Simulation summary

Task: estimate the HSEsol result for Sc4BiSe3 (space group Fmmm).
Answer: density of states within about 0.4 eV of the Fermi energy 0.447 states/eV per atom

Task: estimate the DFT-r2SCAN result for kotulskite (palladium monotelluride) (space group P6$_{3}$/mmc, No. 194) (sheared by +3.38% between the [0001] and [1$\bar{1}$00] axes).
Answer: density of states within about 0.2 eV of the Fermi energy 0.499 states/eV per atom, average Fermi velocity 5.894 10⁵ m/s, ΔE vs. the undeformed cell 1.271 meV/atom and shear stress σ$_{s}$ 0.544 GPa

Task: estimate the DFT-PBEsol result for Mn8Ge (space group I4/mmm) (+1.6% biaxial strain in the (001) plane).
Answer: density of states within about 0.2 eV of the Fermi energy 1.218 states/eV per atom, ΔE vs. the undeformed cell 4.356 meV/atom and mean in-plane normal stress in the tension-positive convention 4.043 GPa

Task: estimate the DFT-HSE06 result for CeCu₂Al₃ (space group P6/mmm).
Answer: calculated energy gap 0.00 eV

Task: estimate the DFT-PBEsol result for Ni$_{3}$CuAl$_{4}$ (space group Pmmm, No. 47).
Answer: density of states within about 0.2 eV of the Fermi energy 0.336 states/eV per atom

Q: What does r2SCAN+D3(BJ) give for C$_{4}$H$_{8}$N$_{10}$O$_{8}$ (space group P$\bar{1}$, No. 2)?
A: The volume is 9.5 Å3/atom.
As measured, C4H8N10O8 (P-1) has a volume of 9.79 Å³/atom (296 K, diffraction).

Q: What does HISS give for Ti$_{2}$ZrMoSe$_{8}$ (space group C2/m, No. 12) (biaxial ε$_{∥}$ = +3%, (100) plane)?
A: The magnetization M is 0.18 μB per atom.

Task: estimate the DFT-r2SCAN result for KFeO$_{3}$ (space group R$\bar{3}$, No. 148).
Answer: formation energy per atom -1.45 eV atom⁻¹